formula & space group & system & theory & remark & result & observed \\
\hline
CsRbMnCl4Br2 & I-4m2 & - & DFT-HSE06 & - & maximum local spin moment 3.405 Bohr magnetons & - \\
OsS2Br12 & C2/m & at 1.5 GPa & MS0 & - & maximum local spin moment 1.394 Bohr magnetons & - \\
H4MnO2Cl2 & C2/m & -1.5% uniaxial deformation along [001] & DFT-HSE06 & not the ground state & maximum local spin moment 4.590 Bohr magnetons & - \\
ZrRuCoAl & F-43m & on the lattice of ZrRuCoGa & DFT-r2SCAN & - & maximum local spin moment 0.060 Bohr magnetons; Poisson's ratio (Voigt–Reuss–Hill average) 0.267; longitudinal sound speed in the polycrystalline material 6.521 km/s; speed of sound (shear waves, polycrystal) 3.678 km/s; Debye temperature from elastic constants 499.4 K & - \\
LiTbNiSn & F-43m & - & PBEsol+SOC & - & maximum local spin moment 5.744 Bohr magnetons; maximum absolute site-resolved orbital moment m_orb 1.692 Bohr magnetons & - \\
CdMn2GeO6 & R3 & at the lattice parameters of MgMn2GeO6 & DFT-r2SCAN & - & maximum local spin moment 4.349 Bohr magnetons & - \\
Ca3Ni2In7 & Cmmm & - & DFT-PBE & - & maximum local spin moment 0.000 Bohr magnetons & - \\
Sr4CrFeO6 & C2/m & +0.8% uniaxial deformation along [001] & vdW-DF2 & - & maximum local spin moment 3.254 Bohr magnetons & - \\
V2Ti2O7 & Fd-3m & at the lattice parameters of Al2Ti2O7 & HSE12s & - & maximum local spin moment 1.924 Bohr magnetons & - \\
YCuF6 & R-3 & - & PBEsol+U & - & maximum local spin moment 1.141 Bohr magnetons & - \\
Ba2LaRuO6 & R-3 & -1.6% uniaxial deformation along [1-100] & DFT-HSE06 & - & maximum local spin moment 2.195 Bohr magnetons; strain energy per atom 0.040 meV atom⁻¹; tension-positive uniaxial stress -0.392 GPa & unstrained Ba2LaRuO6 (P-1): ordered moment 1.96 μB (powder, for Ru, neutron diffraction) \\
C6H12CuN2O8 & P-1 & - & HSE06+D3(BJ) & - & maximum local spin moment 0.762 Bohr magnetons & - \\